Simulation summary

* tungsten molybdenum oxide (WMo3O12) (Pm), nitrogen atom occupying an oxygen lattice site (site 10 of 12), 4.17% N-doped: GGA-PBE calculated highest occupied to lowest unoccupied eigenvalue gap 0.384 eV
* hafnium titanium carbide (Hf2TiC3) (P-3m1), neutral carbon interstitial, simulation box of 24 atoms: RPBE average DOS within approximately ±0.4 eV of the Fermi level 0.192 states/eV per atom
* rubidium zirconium iron arsenide (RbZrFeAs2) (I-4m2): MACE-MPA-0 (machine-learned potential) (remark: doubtful: it relaxed to a cell whose proportions differ from the given one's by over 8%) VRH shear modulus G 13.51 GPa, Young's modulus E in the Hill approximation 34.96 GPa, elastic constant C11 46.80 GPa, elastic constant C12 20.18 GPa, elastic constant C13 18.06 GPa, elastic constant C33 48.54 GPa
* RuRh3Al4 intermetallic (Im-3m): GGA-PBEsol polycrystalline longitudinal sound velocity 6.801 km s⁻¹, transverse acoustic velocity vT in polycrystalline form 3.866 km s⁻¹, Debye temperature (elastic) 542.8 K
* vanadium tungsten silicide (VW2Si6) (C2/m), (010) slab, film thickness 4.5 Å: GGA-PBE calculated bandgap energy 0.00 eV
* MgSn3O4 (Amm2): rVV10 lattice constant a 3.918 Å, unit-cell parameter b 7.692 Å, c-axis length 9.811 Å, theoretical density 4.993 g/cm3, average nearest-neighbor distance 2.129 Å, mean Sn–neighbor distance (4 nearest neighbors) 2.252 Å
* O5PSb (C2/c), fluorine atom occupying an oxygen lattice site (site 3 of 3), 1-in-20 replacement: HSE06 (remark: doubtful: the run may have ended in a false, metastable or unconverged electronic or spin state) M_tot per cell 0.981 Bohr magnetons
* As3Ga5P2 (Imm2), (100) slab, film thickness 7.9 Å: PBEsol+D3(BJ) ionization potential 5.15 eV
* GeNi2Si (Pmc21), (010) slab, film thickness 5.6 Å: PET-OMat-S (machine-learned potential) surface energy γ 1.78 J m⁻²
* SnGeSi2O8 (Cmm2), neutral O vacancy (next to 1 Ge and 2 Si), 24-atom cell, from the pure elements: GGA-PBEsol E_form 4.64 eV
* indium gallium aluminum phosphide (In2Ga3AlP6) (Cm): GGA-PBE formation energy per atom -0.37 eV/atom
* iron(III) iodide (P-31m), neutral iodine interstitial, Fe-rich limit, 24-atom supercell: PET-OMat-S (machine-learned potential) (remark: doubtful: it includes the strain energy of another functional's geometry) E_form 1.91 eV
* rock-salt ZnO (Fm-3m): GGA-PBE lattice constant a 4.339 Å, theoretical density 6.619 g/cm3, average nearest-neighbor distance 2.169 Å, mean Zn–neighbor distance (6 nearest neighbors) 2.169 Å; vs experiment: a = 4.28 Å (powder, energy-dispersive synchrotron X-ray diffraction), density = 6.91 g/cm³ (rock salt)
* beryllium aluminum boride (BeAlB) (F-43m), (110) slab, film thickness 3.5 Å: PET-OMat-S (machine-learned potential) surface energy γ 1.67 J m⁻²
* SnGe3Si2N8 (Pm), Al substituting for Ge (site 1 of 3), 11.1% Al: GGA-PBEsol lattice constant a 8.005 Å, unit-cell parameter b 3.080 Å, c-axis length 8.106 Å, average distance from the impurity site to the 4 nearest atoms 1.890 Å, lattice volume change on a per-atom basis 0.477 %
* sodium telluride (Fm-3m), (110) slab, film thickness 7.8 Å: LDA CBM depth below vacuum 3.03 eV
* PbSeSnTe (R3m), bismuth atom occupying a tellurium lattice site, 1-in-7 replacement: GGA-PBEsol (remark: doubtful: the cells may differ in a second way, such as a distortion that only some of them made, so their differences needn't come from the stated change) substitution energy E_sub 1.05 eV
* dolomite-type B2BaO6Ti, antimony atom occupying a titanium lattice site, 1-in-4 replacement: AM05 (remark: doubtful: the moment doesn't fit the electron count, so bands are partly filled on this k-mesh) M_tot per cell 0.799 Bohr magnetons, maximum local spin moment 0.219 Bohr magnetons
* vanadium molybdenum nitride (VMoN2) (P-3m1), (10-10) slab, film thickness 4.8 Å: PET-MAD-S 1.6 (machine-learned potential) surface energy γ 2.11 J m⁻²
* rock-salt ZrC (Fm-3m), neutral Zr vacancy, 32-atom cell, Zr-rich: GGA-PBEsol (remark: doubtful: it includes the strain energy of another functional's geometry) E_form 9.44 eV
* indium aluminum gallium nitride (In3Al2GaN6) (P31m): PET-OMat-S (machine-learned potential) average volume per atom 13.5 Å3/atom
* zirconium disilicide (Cmcm), (001) slab, film thickness 3.7 Å: GGA-PBE (remark: doubtful) average DOS within approximately ±0.2 eV of the Fermi level 0.558 states/eV per atom
* IrPtGe2 (Pmc21), (010) surface, 12.5 Å film: GGA-PBE average DOS within approximately ±0.2 eV of the Fermi level 0.232 states/eV per atom
* strontium indium arsenide (SrIn2As2) (P63/mmc), lead atom occupying an arsenic lattice site, 1-in-12 replacement: PBEsol+D3 (remark: doubtful) M_tot per cell 0.333 Bohr magnetons, maximum local spin moment 0.025 Bohr magnetons
* B1 sodium fluoride, (001) slab, film thickness 11.3 Å: LDA CBM depth below vacuum 1.18 eV
* Hf2V2CN3 (C2/m), (010) surface, 6.1 Å film: GGA-PBEsol average DOS within approximately ±0.2 eV of the Fermi level 0.587 states/eV per atom
* Ge8SSe3Sn4Te8 (P3m1): GGA-PBE harmonic mean of the directional hole effective masses 0.147 m₀, enthalpy of mixing ΔH_mix from the P3m1 end members SnGe2SeTe2 and SnGe2STe2 0.128 meV atom⁻¹
* monoclinic tungsten diphosphide: GGA-PBEsol formation energy per atom -0.47 eV/atom
* niobium vanadium oxide (NbVO5) (P1), neutral vanadium antisite on the niobium site, simulation box of 28 atoms: r²SCAN calculated maximum bandgap in the neighbourhood of the Fermi energy 1.668 eV, calculated highest occupied to lowest unoccupied eigenvalue gap 1.668 eV
* TiSnSSe3 (Pm), sheet, 1 layer: LDA average DOS within approximately ±0.2 eV of the Fermi level 0.199 states/eV per atom
* In4TeSeS2 (P3m1), As substituting for Te, 1 in 4: PET-OMat-S (machine-learned potential) (remark: doubtful: it includes the strain energy of another functional's geometry) substitution energy E_sub 1.00 eV
* titanium aluminum gallium oxide (Ti2AlGaO6) (R3): MACE-MPA-0 (machine-learned potential) average volume per atom 10.1 Å3/atom